Simulation summary

| compound | symmetry | case | theory | remark | result | experimental value |
|---|---|---|---|---|---|---|
| copper disulfide | Pnnm | - | PBE+D3(BJ) | - | lattice constant a 4.669 Å; lattice constant b 5.776 Å; lattice constant c 3.546 Å; density 4.434 g/cm³; mean distance to the nearest neighbour 2.155 Å; shortest distance from Cu to another atom 2.417 Å | CuS2 (pyrite type, Pa-3): density 4.24 g/cm³ |
| wurtzite gallium antimonide | - | - | PBE | - | bulk modulus 45 GPa | GaSb (F-43m): bulk modulus 56.4 GPa (single crystal, 298 K, from single-crystal elastic constants) |
| YLuSi2O7 | C2 | - | HSEsol | - | calculated smallest direct gap 6.463 eV | - |
| Na4RuPtSb4 | C2/m | - | MACE-MPA-0 (machine-learned potential) | - | lowest optical phonon at the zone centre (negative if imaginary) 42.21 cm⁻¹ | - |
| GeSi2 | Imma | pressure: 1.5 GPa | PBEsol | - | lowest optical phonon at the zone centre (negative if imaginary) 95.28 cm⁻¹ | - |
| VOF | R-3m | - | PBEsol | - | largest spin moment on one atom 1.865 μB | - |
| Na2ZnGeO4 | C2221 | - | MACE-MPA-0+D3(BJ) (machine-learned potential) | - | volume 13.6 Å³ per atom | Na2ZnGeO4 (Pc): volume 13.26 Å³/atom (diffraction) |
| Rb3BrI2 | P4/mmm | - | PBEsol | - | bulk modulus 15 GPa | - |
| FeCo2As2O9 | I4cm | - | PBE+U | - | formation energy -1.43 eV per atom | - |
| lithium bismuthate | R-3 | - | PBE | doubtful | static dielectric constant 15.1 | - |
| ordered In0.5Sc0.5N | Pna21 | +2.4% [100] uniaxial strain | PBEsol | - | lattice constant a 6.261 Å; lattice constant b 6.996 Å; lattice constant c 5.412 Å; density 5.262 g/cm³; mean distance to the nearest neighbour 2.108 Å; shortest distance from In to its first shell of neighbours 2.161 Å | - |
| VPt3Te8 | P2/m | - | r2SCAN | - | net magnetic moment 0.18 μB per atom | - |
| La2CoO4 | I4/mmm | under biaxial strain of -1.2% in the (001) plane | SevenNet-l3i5 (machine-learned potential) | - | volume 13.7 Å³ per atom | unstrained La2CoO4 (Cmce): volume 13.50 Å³/atom (diffraction) |
| rocksalt lead(II) selenide | Fm-3m | - | rev-vdW-DF2 | - | lattice constant a 6.169 Å; density 8.096 g/cm³; mean distance to the nearest neighbour 3.085 Å; shortest distance from Pb to its first shell of neighbours 3.085 Å; longest distance from Pb to its first shell of neighbours 3.085 Å | a = 6.14 Å (rock salt, 298 K), density 8.26 g/cm³ (rock salt) |
| Cr2CoPb | Fm-3m | on the lattice of Cr2CoGa | PBE | - | mean distance to the nearest neighbour 2.559 Å; mean distance from the Pb site to its 8 nearest neighbours 2.559 Å | - |
| lithium indium telluride | R3m | - | SevenNet-0 (machine-learned potential) | - | volume 33.3 Å³ per atom | - |
| VO | I4/mmm | at 4 GPa | rSCAN | - | volume 9.8 Å³ per atom | VO (Fm-3m) at ambient pressure: volume 8.57 Å³/atom (diffraction) |
| SrAgOF | P4/nmm | pressure: 2 GPa | PBE | - | volume 15.6 Å³ per atom | - |
| SrCaRu2O6 | I-42m | pressure: 4 GPa | LDA | - | density of states within about 0.2 eV of the Fermi level 0.795 states/eV per atom; spin polarisation near the Fermi level -11.05 %; largest spin moment on one atom 0.633 μB | - |
| InGa2AlS6 | Cm | - | SevenNet-0 (machine-learned potential) | doubtful: it relaxed to a cell whose proportions differ from the given one's by over 8% | formation energy -0.69 eV per atom | - |
| Sc3Al | P63/mmc | - | r2SCAN | - | volume 21.7 Å³ per atom | - |
| TaWCrP3 | P3m1 | fixed TaWMoP3 cell | r2SCAN | - | density of states within about 0.2 eV of the Fermi level 0.552 states/eV per atom | - |
| ZB indium(III) phosphide | - | - | r2SCAN | - | calculated band gap 0.85 eV | band gap 1.42 eV |
| LiCuMn2O4 | P-1 | - | PBE | - | lowest optical phonon at the zone centre (negative if imaginary) -69.73 cm⁻¹ | - |
| MgNiO2 | P3m1 | - | AM05 | doubtful: it includes the strain energy of another functional's geometry | formation energy -1.59 eV per atom | - |
| silver orthoborate | R32 | -2.4% [0001] uniaxial strain | r2SCAN | - | lattice constant a 10.14 Å; lattice constant c 3.107 Å; density 6.887 g/cm³; mean distance to the nearest neighbour 1.720 Å; shortest distance from B to its first shell of neighbours 1.375 Å; longest distance from B to its first shell of neighbours 1.375 Å | unstrained Ag3BO3 (R32): a = 9.873, c = 3.381 Å (single crystal, X-ray diffraction) |
| Ni2AgGe | Fm-3m | - | MACE-MPA-0 (machine-learned potential) | - | elastic constant C11 138.8 GPa; elastic constant C12 143.9 GPa; elastic constant C44 2.90 GPa | - |
| ordered Cd0.5Zn0.5Te | R-3m | - | PBEsol | - | density of states within about 0.2 eV of the Fermi level 0.469 states/eV per atom; mean Fermi velocity 5.855 10⁵ m/s | - |
| CuAl5S8 | F-43m | - | PET-OMat-S+D3(BJ) (machine-learned potential) | without LO-TO splitting | highest zone-center phonon frequency 464 cm⁻¹ | - |
| NiPt7Si8 | Pm | - | PET-OMat-S (machine-learned potential) | - | volume 14.9 Å³ per atom | - |
| MnFePtNi | Pmmm | under biaxial strain of +1% in the (001) plane | PET-OMat-S (machine-learned potential) | - | energy relative to the unstrained cell 1.550 meV/atom; mean in-plane stress, positive in tension 1.812 GPa | - |
| ScAlN2 | P3m1 | +2.4% uniaxial strain along [11-20] | WC | - | calculated smallest direct gap 3.185 eV | - |